Computed values

DFT-r2SCAN gives substitutional P on the Cl site (P$_\text{Cl}$) in hexagonal ZrCl$_3$ (zirconium(III) chloride) in P6$_3$/mcm, no. 193 (1 in 18) (remark: doubtful: it includes the strain energy of another functional's geometry) a ΔE$_{sub}$ of 2.40 eV.

DFT-PBE gives the neutral N vacancy (V$_\text{N}$) (site 6 of 7) in triclinic CHf$_7$N$_7$Zr in P1, no. 1 (32-atom cell, from the pure elements) (remark: doubtful: it includes the strain energy of another functional's geometry) an energy of formation of 3.35 eV.

DFT-r2SCAN gives a neutral Ti interstitial in HfZrTi2N2 in Cmmm (24-atom cell) a near-Fermi-level density of states (DOS, window half-width ≈ 0.4 eV) of 0.539 states/eV per atom.

DFT-PBEsol gives the (110) surface of TiVC2 in P4/mmm (10.5 Å film) a mean NN distance of 2.040 Å, a film thickness measured between the outermost atomic centers of 8.484 Å and a minimum atomic pair distance r$_{min}$ of 1.922 Å.

PET-MAD-S 1.6 (machine-learned potential) predicts that the (110) surface of zinc-blende ZnS in F-43m (5.7 Å film) has a γ$_{surf}$ of 0.59 J/m².

DFT (LDA) gives tetragonal CoI$_2$Pd$_5$ in I4/mmm, no. 139 a near-Fermi-level density of states (DOS, window half-width ≈ 0.2 eV) of 1.404 states/eV per atom, a spin polarization P close to the Fermi level of -55.05 % and a largest local spin magnetic moment μ$_{spin}$ of 2.291 Bohr magnetons.

rSCAN predicts that monoclinic NbAs$_2$ (niobium diarsenide) in C2/m, no. 12 (remark: doubtful: it includes the strain energy of another functional's geometry) has an enthalpy of formation of -0.62 eV per atom.

DFT-PBE gives monoclinic ordered Ta$_{0.5}$Nb$_{2.5}$S$_2$O$_2$ in Pm, no. 6 an average volume per atom of 16.9 Å³/atom.

DFT-PBEsol gives wurtzite Si$_{0.5}$Ge$_{0.5}$ a lattice constant a of 3.913 Å, a unit-cell edge length c of 6.462 Å, a mass density of 3.904 g/cm³, a mean NN distance of 2.401 Å and a closest contact distance among atoms other than hydrogen of 2.401 Å.

DFT (LDA) predicts that a sheet of beta-GaSe in P63/mmc (3 layers) has an ionisation energy of 5.37 eV. As measured, GaSe (P-6m2) has an ionisation energy of 5.4 eV (ultraviolet photoemission in ultrahigh vacuum).

r2SCAN+rVV10 predicts that an ultrathin sheet of monoclinic Sb$_2$SeTe$_2$ in Cm, no. 8 (1 layer) (remark: doubtful: it includes the strain energy of another functional's geometry) has an enthalpy of formation of -0.12 eV per atom.

DFT-PBEsol gives orthorhombic HfPtSi in Pnma, no. 62 an enthalpy of formation of -1.16 eV per atom.